First-principles data

Experiment gives unstrained CdIn2O4 (spinel, Fd-3m) a = 9.115 Å and a density of 6.92 g/cm³ (powder). At the HSE06 hybrid DFT level, spinel CdIn₂O₄ (ε_biax = +1.2% in the (111) plane) shows a lattice constant a of 9.233 Å, a density of 6.856 g/cm³, a mean distance to the nearest neighbour of 2.192 Å, a shortest distance from Cd to its first shell of neighbours of 2.203 Å, a longest distance from Cd to its first shell of neighbours of 2.218 Å and a strain normal to the (111) plane of -1.019 %.

At the r2SCAN meta-GGA level, cubic Ti₂NbIn intermetallic (Fm3̄m) shows a lattice constant a of 6.594 Å, a density of 7.029 g/cm³ and a mean distance to the nearest neighbour of 2.855 Å.

As measured, BaSi2 (P4332) has a = 6.715 Å. As measured, BaSi2 (orthorhombic BaSi2 type, Pnma) has a density of 3.54 g/cm³. According to HSE06 hybrid DFT, cubic BaSi₂ has a lattice constant a of 6.717 Å, a density of 4.242 g/cm³, a mean distance to the nearest neighbour of 2.756 Å, a shortest distance from Si to its first shell of neighbours of 2.445 Å and a longest distance from Si to its first shell of neighbours of 2.445 Å.

According to r2SCAN meta-GGA, rhombohedral manganese platinum bromide (MnPtBr₆) (R3̄) has a lattice constant a of 6.464 Å, a lattice constant c of 17.55 Å, a density of 5.723 g/cm³ and a mean distance to the nearest neighbour of 2.526 Å.

According to HSE06+D3, monoclinic ZrSHBr (Cm) has a lattice constant a of 3.531 Å, a lattice constant c of 20.06 Å, a density of 4.695 g/cm³, a mean distance to the nearest neighbour of 2.343 Å and a mean distance from Zr to its 3 nearest neighbours of 2.043 Å.

At the HSE06 hybrid DFT level, rhombohedral Rb₃K₃TeS₂Se₃ (R3) shows a lattice constant a of 9.195 Å, a lattice constant c of 18.55 Å, a density of 2.942 g/cm³, a mean distance to the nearest neighbour of 2.870 Å and a mean distance from Rb to its 12 nearest neighbours of 3.985 Å.

At the r2SCAN meta-GGA level, orthorhombic calcium magnesium silicide (CaMgSi₃) (Pmn2₁) shows a lattice constant a of 4.145 Å, a lattice constant b of 8.122 Å, a lattice constant c of 6.700 Å, a density of 2.189 g/cm³, a mean distance to the nearest neighbour of 2.534 Å and a mean distance from Si to its 4 nearest neighbours of 2.503 Å.

According to HSE06 hybrid DFT, monoclinic ordered Cs₀.₄Li₀.₆At (C2/m) (ε_biax = +3.6% in the (100) plane) has a lattice constant a of 16.81 Å, a lattice constant b of 5.038 Å, a lattice constant c of 11.73 Å, a density of 4.960 g/cm³, a mean distance to the nearest neighbour of 3.106 Å and a shortest distance from At to its first shell of neighbours of 2.813 Å.